DFT results

monoclinic ScAlN2 (Cm), +3% [001] uniaxial strain, lateral dimensions fixed by GGA-PBEsol (remark: doubtful) => orientationally averaged effective hole mass (harmonic average) 2.232 m_0
rhombohedral Hg2SeTe (R3m) by PBEsol+D3(BJ) => min. optical phonon freq. at Γ (imag. as negative) 16.40 cm⁻¹
NiAs-type molybdenum mononitride (P6_3/mmc), uniaxial [1-100] strain of +2% by GGA-PBE => volume 10.1 A^3/atom [measured: unstrained MoN (P63mc): volume = 10.01 Å³/atom (diffraction)]
2H-aluminum nitride by GGA-PBEsol => min. optical phonon freq. at Γ (imag. as negative) 235.5 cm⁻¹, mean electronic dielectric constant ε_∞ 4.563, static refractive index n(0) averaged over directions 2.136, refractive index difference n_e − n_o 0.054 [measured: electronic permittivity = 4.6, refractive index = 2.2]
C15 LaNi2 by r2SCAN meta-GGA => near-Fermi-level density of states (DOS, window half-width ≈ 0.2 eV) 0.549 states/eV per atom
half-Heusler NbCoSb (F-43m) by PET-OMAD-S (machine-learned potential) => volume 17.1 A^3/atom
Ga3NAs2 (I-4m2) by PBE+D3(BJ) (remark: without LO-TO splitting) => highest-frequency Γ mode without LO–TO splitting 439 cm⁻¹
HgZn3S4 (P-4m2), +2.4% biaxial strain in the (001) plane by r2SCAN meta-GGA => theoretical E_g (direct) 1.579 eV
monoclinic W2MoGeSi5 (Cm) by GGA-PBE => lattice constant a 12.15 Å, lattice parameter b 4.591 Å, lattice parameter c 4.586 Å, density 8.944 g/cm^3, mean NN distance 2.613 Å, angle between the a and c axes of the conventional cell 100.8 deg
Sc3InAlN5 (Imm2) by PET-OMat-S (machine-learned potential) (remark: without LO-TO splitting) => highest-frequency Γ mode without LO–TO splitting 662 cm⁻¹
tetragonal LaMn2Ge2 (I4/mmm) by GGA-PBE => lattice constant a 4.054 Å, lattice parameter c 11.14 Å, density 7.149 g/cm^3, mean NN distance 2.598 Å [measured: a = 4.198, c = 10.985 Å (ThCr2Si2 type, powder, X-ray diffraction)]
InGaS2, 2D sheet, constrained to the InGaSe2 lattice by DFT-LDA => theoretical band-gap energy 1.31 eV
ReSSe, 2D sheet by r2SCAN meta-GGA => vacuum work function 4.53 eV
cubic InBSBr4 (F-43m) by r2SCAN meta-GGA => near-Fermi-level density of states (DOS, window half-width ≈ 0.2 eV) 1.882 states/eV per atom
HInO2 (Pmn21), -3.6% biaxial strain in the (001) plane by PET-OMat-S (machine-learned potential) => E(ε) − E(0) 19.56 meV/atom, mean in-plane stress σ_∥ (positive = tensile) -8.826 GPa
rhombohedral WCuAl10 (R-3) by EAM (force field) (remark: without LO-TO splitting) => highest-frequency Γ mode without LO–TO splitting 294 cm⁻¹
tetragonal HfTiSi2O8 (I-4m2) by SevenNet-0 (machine-learned potential) => ΔH_f -3.00 eV/atom
orthorhombic chromium niobate (Cmmm), uniaxial [010] strain of +2.25% by r2SCAN meta-GGA => net spin moment 0.50 μB/atom
orthorhombic ScInGaN3 (Imm2), (001) biaxial strain, ε = -2.4% by PET-OMat-S (machine-learned potential) => E(ε) − E(0) 8.857 meV/atom, mean in-plane stress σ_∥ (positive = tensile) -4.386 GPa
monoclinic HfWTi2O8 (Pm), uniaxial [100] strain of -3% by SevenNet-0 (machine-learned potential) => volume 11.5 A^3/atom
rhombohedral PbBi2TiO6 (R3), (0001) biaxial strain, ε = +1% by r2SCAN meta-GGA => volume 15.0 A^3/atom
monoclinic Hf2CoPtSi4 (Pm), (001) in-plane biaxial strain of +4.5%, no out-of-plane cell relaxation by MACE-MPA-0 (machine-learned potential) (remark: doubtful: it relaxed to a cell whose proportions differ from the given one's by over 8%) => E(ε) − E(0) 46.25 meV/atom, mean in-plane stress σ_∥ (positive = tensile) 9.462 GPa
rhombohedral H2TaNbS6 (R3) by PBE+D3(BJ) => volume 16.1 A^3/atom
orthorhombic zirconium titanate (Cmmm), (001) in-plane biaxial strain of +3.6%, no out-of-plane cell relaxation by rigid-ion Morse (force field) => E(ε) − E(0) 47.65 meV/atom, mean in-plane stress σ_∥ (positive = tensile) 16.58 GPa
SnCdZnO3 (Imm2) by GGA-PBEsol => theoretical band-gap energy 0.00 eV
trigonal MoVTe2Se2 (P3m1) by r2SCAN+rVV10 => near-Fermi-level density of states (DOS, window half-width ≈ 0.2 eV) 0.113 states/eV per atom, spin polarization around the Fermi energy 8.85 %, largest atomic spin magnetic moment 1.131 μ_B
monoclinic Ga2Al2SiO8 (C2/m) by GGA-PBEsol => min. optical phonon freq. at Γ (imag. as negative) 156.5 cm⁻¹, mean electronic dielectric constant ε_∞ 3.421, static refractive index n(0) averaged over directions 1.850
tetragonal Pb2SnTiO6 (P4/mmm), external pressure of 6 GPa by DFT-LDA => volume 12.3 A^3/atom
orthorhombic GeSi7 (Pmm2), [100], [010] shear strain component = +3% by GGA-PBEsol (remark: doubtful: the gap is so narrow that the bands may be inverted) => orientationally averaged effective hole mass (harmonic average) 0.199 m_0
orthorhombic MnNiF4 (Cmmm) by vdW-DF-C09 => largest atomic spin magnetic moment 4.491 μ_B
orthorhombic PtSb4 (Ccce), constrained to the PtPb4 lattice by GGA-PBEsol => near-Fermi-level density of states (DOS, window half-width ≈ 0.2 eV) 0.597 states/eV per atom
KMnS2 (C2/c) by GGA-PBE => lattice constant a 7.116 Å, lattice parameter b 11.50 Å, lattice parameter c 5.242 Å, density 2.640 g/cm^3, mean NN distance 2.470 Å, angle between the a and c axes of the conventional cell 111.9 deg